{"formula": "BeCsF3", "sg": "P2_12_12_1, #19", "xc": "HISS+SOC", "calculated direct gap E_g,dir [eV]": 10.02}
{"formula": "SnIn2SrO6(11-20) surface", "sg": "R-3, #148", "case": "5.5 Å thick film", "xc": "HSE06", "calculated direct gap E_g,dir [eV]": 3.346}
{"formula": "H2HgNCl", "sg": "Pmma, #51", "case": "two-dimensional crystal, N = 2 layers", "xc": "HSE06+D3", "calculated direct gap E_g,dir [eV]": 2.684}
{"formula": "Rb2PBr5", "case": "slab cut parallel to the (100) plane, approximately 12 Å thick, indexed in the ordered unit cell, with Cl on the outermost Br sites", "xc": "HSE06", "calculated direct gap E_g,dir [eV]": 3.079}
{"formula": "CaP4(010) surface", "sg": "P2_1/c, #14", "case": "7.7 Å thick film", "xc": "HISS", "calculated direct gap E_g,dir [eV]": 1.557}
{"formula": "Ag2CaS2(10-11) surface", "sg": "P-3m1, #164", "case": "9.5 Å thick film", "xc": "HSE06", "calculated direct gap E_g,dir [eV]": 2.118}
{"formula": "Ba2CaTeO6", "sg": "Fm-3m", "xc": "HISS+SOC", "calculated direct gap E_g,dir [eV]": 6.370}
{"formula": "CdK2SbH", "sg": "P2_1/m, #11", "xc": "PBEsol", "calculated direct gap E_g,dir [eV]": 0.952}
{"formula": "ordered Sn0.2Ge0.8(101) surface", "sg": "I4_1/a, #88", "case": "H-terminated 9.9 Å slab", "xc": "HSE06", "calculated direct gap E_g,dir [eV]": 1.880}
{"formula": "Ag3BrI2", "sg": "Imm2", "case": "(010) surface, 13.5 Å film", "xc": "HSE06", "calculated direct gap E_g,dir [eV]": 2.664}
{"formula": "ordered GaP0.2Sb0.8(010) surface", "sg": "Imm2, #44", "case": "10.6 Å thick film", "xc": "r2SCAN", "calculated direct gap E_g,dir [eV]": 0.771}
{"formula": "wurtzite boron monophosphide(10-10) surface", "sg": "P6_3mc, #186", "case": "11.0 Å thick film", "xc": "LDA", "calculated direct gap E_g,dir [eV]": 1.467, "experimental value": "BP (F-43m): smallest direct gap = 4.25 eV (film, photo- and electroreflectance)"}
{"formula": "Pb3MgS2Se2(10-10) surface", "sg": "R-3m, #166", "case": "5.9 Å thick film", "xc": "r2SCAN", "calculated direct gap E_g,dir [eV]": 1.125}
{"formula": "Al2GaN3(10-10) surface", "sg": "P31m, #157", "case": "14.1 Å thick film", "xc": "r2SCAN", "calculated direct gap E_g,dir [eV]": 3.168, "experimental value": "Al2GaN3 (alloy, P63mc): band gap = 4.87 eV (film, optical transmittance and reflectance)"}
{"formula": "AlSe", "sg": "P63mc", "case": "sheet, 1 layer", "xc": "BLYP+D3(BJ)", "calculated direct gap E_g,dir [eV]": 2.889}
{"formula": "In2TeMoO8", "sg": "Cmmm, #65", "xc": "HISS", "calculated direct gap E_g,dir [eV]": 1.645, "directionally averaged hole effective mass (harmonic mean) [m0]": 0.387}